{"formula": "LaFe4P12", "sg": "Im-3", "case": "+1% biaxial strain in the (001) plane", "xc": "PBEsol", "density [g/cm³]": 5.172, "mean distance to the nearest neighbour [Å]": 2.275, "shortest distance from Fe to its first shell of neighbours [Å]": 2.223, "longest distance from Fe to its first shell of neighbours [Å]": 2.241, "strain normal to the (001) plane [%]": -0.455, "lab value": "unstrained LaFe4P12 (Im-3): density = 5.08 g/cm³ (X-ray density, X-ray diffraction)"}
{"formula": "PdCd2Al", "sg": "Pm", "xc": "PBEsol", "density [g/cm³]": 8.146, "mean distance to the nearest neighbour [Å]": 2.653, "lattice constant a [Å]": 6.786, "lattice constant b [Å]": 3.171, "lattice constant c [Å]": 6.815, "β of the conventional cell [°]": 95.21}
{"formula": "PbSi2S", "sg": "Cm, monoclinic", "case": "at a pressure of 1.5 GPa", "xc": "rev-vdW-DF2", "density [g/cm³]": 5.614, "mean distance to the nearest neighbour [Å]": 2.414, "shortest distance from Si to its first shell of neighbours [Å]": 2.179, "longest distance from Si to its first shell of neighbours [Å]": 3.253, "change in volume [%]": -11.66}
{"formula": "In3AlGa2P6", "sg": "P31m, trigonal", "xc": "PBEsol", "density [g/cm³]": 4.241, "mean distance to the nearest neighbour [Å]": 2.407, "lattice constant a [Å]": 6.912, "lattice constant c [Å]": 6.592, "mean distance from the P site to its 4 nearest neighbours [Å]": 2.455}
{"formula": "cubic cesium triiodogermanate", "sg": "Pm-3m, cubic", "xc": "r²SCAN", "density [g/cm³]": 4.673, "mean distance to the nearest neighbour [Å]": 3.210, "lattice constant a [Å]": 5.928, "mean distance from the I site to its 2 nearest neighbours [Å]": 2.964, "lab value": "a = 6.05 Å (cubic perovskite, 573 K)"}
{"formula": "stannic selenide (SnSe2)", "sg": "Fd-3m, cubic", "xc": "PBE", "density [g/cm³]": 5.434, "mean distance to the nearest neighbour [Å]": 2.752, "lattice constant a [Å]": 11.06, "mean distance from the Se site to its 3 nearest neighbours [Å]": 2.752, "lab value": "SnSe2 (trigonal, P-3m1): density = 6.01 g/cm³"}
{"formula": "BaPd2PGe", "sg": "P4mm, tetragonal", "xc": "PBEsol", "density [g/cm³]": 7.656, "mean distance to the nearest neighbour [Å]": 2.692, "lattice constant a [Å]": 4.345, "lattice constant c [Å]": 5.212}
{"formula": "HfVSiGe", "sg": "Pmm2", "xc": "PBEsol", "density [g/cm³]": 8.673, "mean distance to the nearest neighbour [Å]": 2.621, "lattice constant a [Å]": 2.973, "lattice constant b [Å]": 8.327, "lattice constant c [Å]": 5.106, "mean distance from the Hf site to its 12 nearest neighbours [Å]": 2.895}
{"formula": "Mg2HfSiO6", "sg": "Cc, monoclinic", "xc": "PBEsol", "density [g/cm³]": 5.239, "mean distance to the nearest neighbour [Å]": 1.832, "lattice constant a [Å]": 10.55, "lattice constant b [Å]": 8.831, "lattice constant c [Å]": 5.221, "β of the conventional cell [°]": 113.7}
{"formula": "Cr4AlSnC2", "sg": "P-6m2, hexagonal", "xc": "PBEsol", "density [g/cm³]": 6.749, "mean distance to the nearest neighbour [Å]": 2.153, "lattice constant a [Å]": 2.921, "lattice constant c [Å]": 12.57, "mean distance from the Sn site to its 12 nearest neighbours [Å]": 2.852}
{"formula": "NaICl2", "sg": "R-3m, rhombohedral", "xc": "LDA", "density [g/cm³]": 3.360, "mean distance to the nearest neighbour [Å]": 2.680, "lattice constant a [Å]": 5.347, "lattice constant c [Å]": 13.22, "mean distance from the Na site to its 8 nearest neighbours [Å]": 3.277}
{"formula": "YPb3", "sg": "Pm-3m, cubic", "xc": "PBEsol", "density [g/cm³]": 10.64, "mean distance to the nearest neighbour [Å]": 3.397, "lattice constant a [Å]": 4.804, "mean distance from the Y site to its 12 nearest neighbours [Å]": 3.397, "lab value": "a = 4.814 Å (diffraction)"}
{"formula": "Fe3CoPtNi", "sg": "P4mm, tetragonal", "xc": "PBEsol", "density [g/cm³]": 11.29, "mean distance to the nearest neighbour [Å]": 2.474, "lattice constant a [Å]": 2.641, "lattice constant c [Å]": 10.13, "mean distance from the Pt site to its 12 nearest neighbours [Å]": 2.651}
{"formula": "ZrGe2O6", "sg": "C222, orthorhombic", "xc": "PBE", "density [g/cm³]": 3.082, "mean distance to the nearest neighbour [Å]": 1.787, "lattice constant a [Å]": 5.513, "lattice constant b [Å]": 10.31, "lattice constant c [Å]": 6.300, "mean distance from the Zr site to its 4 nearest neighbours [Å]": 1.946}
{"formula": "rock-salt lithium hydride", "xc": "PBE", "density [g/cm³]": 0.826, "mean distance to the nearest neighbour [Å]": 1.999, "lattice constant a [Å]": 3.997, "mean distance from the H site to its 6 nearest neighbours [Å]": 1.999, "lab value": "density = 0.77 g/cm³ (rock salt, X-ray density), a = 4.083 Å (fcc)"}
{"formula": "InGaSbCl", "sg": "P3m1, trigonal", "xc": "rev-vdW-DF2", "density [g/cm³]": 4.737, "mean distance to the nearest neighbour [Å]": 2.736, "lattice constant a [Å]": 3.710, "lattice constant c [Å]": 20.10, "mean distance from the Cl site to its 3 nearest neighbours [Å]": 2.733}
{"formula": "AuInTe2", "sg": "P3m1, trigonal", "xc": "PBEsol", "density [g/cm³]": 7.167, "mean distance to the nearest neighbour [Å]": 2.749, "lattice constant a [Å]": 4.542, "lattice constant c [Å]": 7.353, "mean distance from the Te site to its 4 nearest neighbours [Å]": 2.794}
{"formula": "C5Si7", "sg": "Cm, monoclinic", "xc": "PBEsol", "density [g/cm³]": 2.954, "mean distance to the nearest neighbour [Å]": 1.868, "lattice constant a [Å]": 10.44, "lattice constant b [Å]": 3.140, "lattice constant c [Å]": 9.554, "β of the conventional cell [°]": 112.9}
{"formula": "PtNi3", "sg": "Pmmm, orthorhombic", "xc": "PBEsol", "density [g/cm³]": 13.18, "mean distance to the nearest neighbour [Å]": 2.469, "lattice constant a [Å]": 2.599, "lattice constant b [Å]": 3.520, "lattice constant c [Å]": 5.110, "mean distance from the Pt site to its 12 nearest neighbours [Å]": 2.573}
{"formula": "TaSbO5", "sg": "Pm, monoclinic", "xc": "PBEsol", "density [g/cm³]": 6.607, "mean distance to the nearest neighbour [Å]": 1.919, "lattice constant a [Å]": 3.861, "lattice constant b [Å]": 3.827, "lattice constant c [Å]": 6.752, "β of the conventional cell [°]": 105.4}
{"formula": "ordered Zn0.5Cd0.5SO4", "sg": "Amm2, orthorhombic", "xc": "PBEsol", "density [g/cm³]": 4.323, "mean distance to the nearest neighbour [Å]": 1.586, "lattice constant a [Å]": 6.557, "lattice constant b [Å]": 6.444, "lattice constant c [Å]": 6.726, "mean distance from the Zn site to its 8 nearest neighbours [Å]": 2.381}
{"formula": "WNbS4", "sg": "P-3m1, trigonal", "xc": "PBE+D3(BJ)", "density [g/cm³]": 6.216, "mean distance to the nearest neighbour [Å]": 2.436, "lattice constant a [Å]": 3.226, "lattice constant c [Å]": 24.00, "mean distance from the Nb site to its 6 nearest neighbours [Å]": 2.450}
{"formula": "In3GaSe4", "sg": "I422", "xc": "PBEsol", "density [g/cm³]": 5.973, "mean distance to the nearest neighbour [Å]": 2.791, "lattice constant a [Å]": 7.788, "lattice constant c [Å]": 6.692, "mean distance from the Se site to its 2 nearest neighbours [Å]": 2.619}
{"formula": "Ga3Ti2AlO9", "sg": "P-3m1", "xc": "PBE", "density [g/cm³]": 4.293, "mean distance to the nearest neighbour [Å]": 1.937, "lattice constant a [Å]": 5.487, "lattice constant c [Å]": 7.060, "mean distance from the Ga site to its 12 nearest neighbours [Å]": 2.739}
{"formula": "IrCu5Al6", "sg": "Pmmm, orthorhombic", "xc": "r²SCAN", "density [g/cm³]": 7.154, "mean distance to the nearest neighbour [Å]": 2.554, "mean distance from the Ir site to its 14 nearest neighbours [Å]": 2.743}
{"formula": "TiVO4", "sg": "P2_1/c, monoclinic", "xc": "PBE", "density [g/cm³]": 4.372, "mean distance to the nearest neighbour [Å]": 1.922}
{"formula": "MnFeCo", "sg": "I4mm, tetragonal", "case": "uniaxially strained by -1% along [100]", "xc": "PBEsol", "density [g/cm³]": 8.516, "mean distance to the nearest neighbour [Å]": 2.415, "shortest distance from Co to its first shell of neighbours [Å]": 2.407, "longest distance from Co to its first shell of neighbours [Å]": 2.431, "mean transverse strain [%]": 0.393}
{"formula": "In3N2Sb", "sg": "Imm2", "xc": "r²SCAN", "density [g/cm³]": 6.682, "mean distance to the nearest neighbour [Å]": 2.293, "lattice constant a [Å]": 3.736, "lattice constant b [Å]": 11.74, "lattice constant c [Å]": 5.600, "mean distance from the N site to its 4 nearest neighbours [Å]": 2.207}
{"formula": "rock-salt TaC", "sg": "Fm-3m", "xc": "PBEsol", "density [g/cm³]": 14.65, "mean distance to the nearest neighbour [Å]": 2.219, "lattice constant a [Å]": 4.439, "mean distance from the Ta site to its 6 nearest neighbours [Å]": 2.219, "lab value": "density = 14.5 g/cm³ (fcc), a = 4.445 Å (rock salt)"}
{"formula": "HfZr2TaSi4", "sg": "Pmmm, orthorhombic", "xc": "PBEsol", "density [g/cm³]": 8.049, "mean distance to the nearest neighbour [Å]": 2.668, "lattice constant a [Å]": 3.791, "lattice constant b [Å]": 4.689, "lattice constant c [Å]": 7.593, "mean distance from the Hf site to its 4 nearest neighbours [Å]": 2.661}
{"formula": "GeTi3O8", "sg": "C2/m", "xc": "PBEsol", "density [g/cm³]": 4.708, "mean distance to the nearest neighbour [Å]": 1.916, "lattice constant a [Å]": 9.097, "lattice constant b [Å]": 5.866, "lattice constant c [Å]": 4.551, "β of the conventional cell [°]": 90.15}
{"formula": "Ag3CdNiSe4", "sg": "P-43m", "case": "+0.5% uniaxial strain along [001]", "xc": "PBE", "density [g/cm³]": 5.891, "mean distance to the nearest neighbour [Å]": 2.566, "shortest distance from Se to its first shell of neighbours [Å]": 2.498, "longest distance from Se to its first shell of neighbours [Å]": 2.796, "mean transverse strain [%]": -0.217}